Calculated properties

With HSE06@PBE, we obtain for the (001) SnHfO4 surface (P21/m) (13.6 Å film) a computed smallest direct gap of 3.851 eV.
Calculations on a sheet of Ga2TeSe (P3m1) (1 layer) with HSE06@PBE yield a computed smallest direct gap of 1.899 eV. Measurements on GaTe0.5Se0.5 (alloy, monoclinic, C2/m) find a band gap of 1.8 eV (nanostructure, photoluminescence).
With DFT-PBEsol, we obtain for the (110) BNbO4 surface (I41/amd) (8.8 Å film) a computed smallest direct gap of 2.734 eV.
With WC, we obtain for the (001) surface of monoclinic AlNbO4 (C2/m) (18.7 Å film) a computed smallest direct gap of 3.064 eV.
Calculations on a (110) slab of sodium chloride (NaCl) (about 8 Å thick) with DFT-PBE yield a computed smallest direct gap of 4.319 eV.
Calculations on a (100) slab of In3ScTe4 (about 8 Å thick, with S for the outermost Te) with DFT-HSE06 yield a computed smallest direct gap of 1.433 eV.
With DFT-PBE, we obtain for the (11-20) PbSnSTe surface (R3m) (11.0 Å film) a computed smallest direct gap of 0.733 eV.
Calculations on the (110) surface plane of diamond (carbon) (12.6 Å film, hydrogen-capped) with non-SCC DFTB+LJ (tight binding) yield a computed smallest direct gap of 7.895 eV. When bulk C (diamond, Fd-3m) is measured, the smallest direct gap is 7.3 eV (Γ25'v to Γ15c).
With HSE06@PBE, we obtain for the (010) orthorhombic lead(II) fluoride surface (5.8 Å film) a computed smallest direct gap of 5.668 eV. Measurements on bulk PbF2 (CaF2 type, Fm-3m) find a band gap of 5.0 eV (approximate).
With r2SCAN+rVV10, we obtain for a two-dimensional crystal of ordered AlTe0.5Se0.5 (R3m) (2 layers) a computed smallest direct gap of 2.299 eV.
Calculations on a sheet of SnGeSSe (Pm) (1 layer) with DFT-HSE06 yield a computed smallest direct gap of 1.947 eV.
With PBE+D3(BJ), we obtain for a sheet of InGaSSe (R3m) (2 layers) a computed smallest direct gap of 1.125 eV.
Calculations on the (100) surface plane of sodium orthovanadate (Na3VO4) (I-42m) (5.0 Å film) with DFT-PBEsol yield a computed smallest direct gap of 2.832 eV.
Calculations on wurtzite tin carbide with HSE06@PBE yield a computed smallest direct gap of 1.739 eV.
Calculations on the (11-20) surface plane of zinc germanium nitride (ZnGeN2) (R3m) (8.1 Å film) with r2SCANh yield a computed smallest direct gap of 1.180 eV. Measurements on bulk ZnGeN2 (beta-NaFeO2-type orthorhombic, Pna21) find a band gap of 3.4 eV (powder, UV-vis diffuse reflectance).
Calculations on the (100) ordered Ga0.6Al0.4P0.8As0.2 surface (Imm2) (3.9 Å film) with HSE06@PBE yield a computed smallest direct gap of 2.729 eV.